Simulation summary

Calculations on TiSiRu₂ (space group P4/mmm) with revPBE yield a calculated bandgap of 0.0 eV. As measured, TiSiRu2 (Fm-3m) has a band gap of 0.24 eV (polycrystal). With PBEsol, we obtain for Ta₂MoN₃ (space group P-62m) a calculated bandgap of 0.0 eV. Calculations on ordered Mg₀.₅Cd₀.₅Te (space group P-4m2) with HSE06@PBE yield a calculated bandgap of 2.3 eV. With HSE06@PBE, we obtain for cadmium thioaluminate (CdAl₂S₄) (space group Fd-3m) (on the lattice of ZnAl2S4) a calculated bandgap of 3.5 eV. As measured, unstrained CdAl2S4 (tetragonal, I-4) has a band gap of 4.2 eV (approximate).